Calculated properties

According to DFT-r2SCAN, RhCo₇ in Fm3̄m has a density of 9.39 g/cm^3, a cohesive energy (E_coh) of 4.80 eV atom⁻¹ and an electronic density of states at the Fermi level N(E_F) of 0.725 per eV per atom. At the DFT-r2SCAN level, ZrAuAl in F-43m shows a structural energy difference, ZrBeSi prototype minus this structure of 1 meV/atom. At the r²SCAN+U level, Fe₂F₇ in R3̄ shows a total magnetic moment per atom of 0.14 μB/atom. At the r²SCAN+rVV10 level, TiNdTe₃ in Pnma shows a density of 6.60 g/cm^3, an E_compound − E_competing phases of 80 meV/atom and an electronic density of states at the Fermi level N(E_F) of 0.25 per eV per atom. At the DFT-r2SCAN level, Fe₄BaAs₄ in P4/mmm (no spin) shows a volume per atom of 18.8 A^3/atom. According to DFT-r2SCAN, La₃Ca₂Ge₅ in Cmcm has a formation energy per atom of -0.85 eV atom⁻¹. At the HSE06 fit to orders level, VO in Pmmn (transition: Néel) shows a mean-field Néel temperature T_N from HSE06 energy mapping of 1272 K, a paramagnetic Curie temperature θ_p by energy-mapping analysis with HSE06 of -2457 K, a magnon bandwidth W from a fit to HSE06 energies of magnetic configurations of 241 meV and a spin-wave velocity (HSE06, total-energy mapping) of 65.8 km s⁻¹. According to r²SCAN+U, Fe₂NiLi₂O₅ in C2/m has a formation energy per atom of -1.79 eV atom⁻¹. According to DFT-r2SCAN, TaAl₂O₅ in P1̄ has a formation energy per atom of -3.10 eV atom⁻¹. According to DFT-r2SCAN, TiMn2 in R-3m has a formation energy per atom of -0.10 eV atom⁻¹. As measured, TiMn2 (P63/mmc) has a formation enthalpy of -86.75 kJ/mol (298 K, drop calorimetry). According to DFT-r2SCAN, CoTa₃B₄ in Cmcm has a density of 13.00 g/cm^3, an E_compound − E_competing phases of 16 meV/atom, a cohesive energy (E_coh) of 7.41 eV atom⁻¹ and an electronic density of states at the Fermi level N(E_F) of 0.26 per eV per atom. According to PBEsol+DMFT at 600 K with a fixed double counting, paramagnetic, Pt₅NiSr₃ in P3̄m1 (double counting: fixed, kelvin: 600) has a DMFT gap in the paramagnetic phase of 0.0 eV, a m*/m_band (DMFT) of 1.16, a γ per formula unit (DMFT) of 20.8 mJ/(mol K²), a largest long-time local moment (z component, paramagnetic DMFT) of 0.15 Bohr magnetons and a largest instantaneous local magnetic moment along one axis from DMFT of 0.99 Bohr magnetons. According to DFT-r2SCAN, the (213̄0) surface plane of NiAs-type BiRh has a vacuum work function of 4.49 eV. At the r²SCAN+rVV10 level, MoLa₃As₅ in P4/nmm shows a total magnetic moment per atom of 0.00 μB/atom. At the DFT-r2SCAN level, Sc₃B in Pnma shows a density of 3.18 g/cm^3, an E_compound − E_competing phases of 123 meV/atom, a cohesive energy (E_coh) of 4.78 eV atom⁻¹ and an electronic density of states at the Fermi level N(E_F) of 0.33 per eV per atom. At the r²SCAN+U level, In₂NiO₅ in P4₂/mbc shows a formation energy per atom of -1.44 eV atom⁻¹. According to DFT-r2SCAN, Al₉Fe₄ in P4/mmm has a volume per atom of 15.1 A^3/atom. At the DFT-r2SCAN level, Au2Al3Si5 in P-3m1 shows a density of 5.24 g/cm^3, an E_compound − E_competing phases of 67 meV/atom, a cohesive energy (E_coh) of 4.26 eV atom⁻¹ and an electronic density of states at the Fermi level N(E_F) of 0.18 per eV per atom. At the DFT-PBEsol level, SnHf in P2₁3 shows a formation energy per atom of -0.34 eV atom⁻¹. According to DFT-r2SCAN, RuTlO₄ in P2/c has a formation energy per atom of -0.93 eV atom⁻¹. According to r²SCAN+rVV10, CdTe in Im3̄ has a theoretical electronic band gap of 1.18 eV. In the lab, CdTe (phase not stated) shows a band gap of 1.5 eV (bulk crystal). According to r²SCAN+rVV10, WCu₃Se₅ in C2 has a maximum local magnetic moment of 0.23 Bohr magnetons, a net magnetization of 0.00 T and an E(lowest non-FM order) − E(FM) of -18 meV per magnetic atom. According to DFT-r2SCAN, Mg3InN3 in P63/mmc has a formation energy per atom of -0.45 eV atom⁻¹. At the r²SCAN+rVV10 level, GeSe in R3̄m (no spin) shows a volume per atom of 23.7 A^3/atom. When GeSe (Pnma) is measured, the volume is 22.57 Å³/atom (diffraction). At the r²SCAN+rVV10 level, the (001) surface of Bi3Sb5Te2Se7S3 in P21/m shows an E_vac − E_VBM of 5.79 eV. According to DFT-r2SCAN, Pd₅Li₂Te in I4/mmm has a bulk elastic modulus of 122 GPa. According to DFT-r2SCAN, the (113) surface of LiB2H7 in P4122 (remark: perhaps lowered by a distortion) has a specific surface energy of 0.14 J m-2. At the DFT-r2SCAN level, CuPbO₂ in Imma shows a shear modulus of 31 GPa and a Young's modulus of 84 GPa. According to DFT-r2SCAN, Co₅Y₂LuCa₂C₅ in P4₂/mmc has a formation energy per atom of -0.20 eV atom⁻¹. At the DFT-r2SCAN level, half-Heusler CoZrAs shows a volume per atom of 16.3 A^3/atom. According to r²SCAN+rVV10, MoTe in Pnma has a total magnetic moment per atom of 0.00 μB/atom. According to r²SCAN+rVV10, Ta₇OsNi₁₂Te₁₂ in P2/m has a formation energy per atom of -0.34 eV atom⁻¹.